DFT results

GGA-PBEsol gives LuC8 [P6/mmm] a ΔE_f of 0.02 eV per atom.
HSE06 hybrid DFT gives F3HLa4Se2Te2 [#8] a volumetric mass density of 6.353 g/cc, a mean nearest-neighbor separation of 2.692 Å, a cell parameter a of 18.85 Å, a b-axis lattice constant of 4.219 Å, a lattice parameter c of 7.324 Å and a ∠(a, c) of the conventional cell of 112.8 °.
SevenNet-l3i5 (machine-learned potential) predicts that ordered Mg0.5Zn0.5Se [#166] (-3.6% (10-10) biaxial strain) has a cell volume per atom of 19.9 Å³ per atom.
r2SCAN+rVV10 gives Hg4MgS4Se [R3m] a calculated band gap of 0.16 eV.
HSE06 hybrid DFT gives Cd5HgSe4Te2 [#156] (+1.5% strain applied along the [11-20] axis) a calculated band gap of 0.51 eV.
optB86b-vdW gives ZnO [F-43m] (-2.4% uniaxial strain along [110]) a cell volume per atom of 12.0 Å³ per atom. When unstrained ZnO (P63mc) is measured, the volume is 11.90 Å³/atom (298 K, diffraction).
HSE06 hybrid DFT predicts that InO4W [#65] (+3% (001) biaxial strain) has an E(ε) − E(0) of 22.64 meV per atom and an average in-plane stress (tensile positive) of 10.01 GPa.
r2SCAN meta-GGA gives Nb2MoPt [P4/mmm] an electronic density of states near the Fermi level (within about 0.2 eV) of 0.886 states/eV per atom, an avg. Fermi velocity v_F of 4.023 10⁵ m/s, a direction-averaged ω_p of 5.394 eV, a ħω_p,ab of 5.205 eV, an ω_p ∥ c of 5.753 eV and a mean ρ_0 × λ over crystal directions of 7.973 10⁻¹⁶ Ω m².
N12 gives Ba4S2SeTe [#47] (+1.5% strain applied along the [001] axis) a cell volume per atom of 35.9 Å³ per atom.
GGA-PBEsol predicts that GaInLi2S4 [#82] has a Debye temperature Θ_D from the average sound velocity of 290.2 K.
HISS gives Ag2SeTeTl2 [#187] an average electron effective mass of 0.07 m₀.
PET-OMAD-S (machine-learned potential) predicts that NiSi [Pmmn] has a cell volume per atom of 11.3 Å³ per atom. Measurements on NiSi (Pnma) find a volume of 12.15 Å³/atom (diffraction).
PBEsol+D3(BJ) predicts that RbMg4P2As [P4/mmm] has a frequency of the lowest Γ-point optical mode (negative values denote imaginary frequencies) of 55.17 1/cm.
r2SCAN-L predicts that Cd2RuTa3 [#123] has a ΔE_f of 0.15 eV per atom.
r2SCAN meta-GGA predicts that BeMgP4Pb2 [#82] (remark: doubtful) has an average electron effective mass of 0.22 m₀.
rev-vdW-DF2 predicts that HfMoN4Zr2 [#156] has a ΔE_f of -1.54 eV per atom.